Y4Pd4AlBi (P4/m) was studied in AM05, where its density of states within about 0.2 eV of the Fermi level equals 0.574 states/eV per atom.
Within PBE, double perovskite Ba2CoWO6 is found to have a density of states within about 0.2 eV of the Fermi level of 0.471 states/eV per atom, a spin polarisation near the Fermi level of -100 % and a largest spin moment on one atom of 2.685 μB. Measurements on it find an ordered moment of 2 μB (cubic double perovskite, rock-salt ordered, powder, for Co, 2 K, neutron diffraction).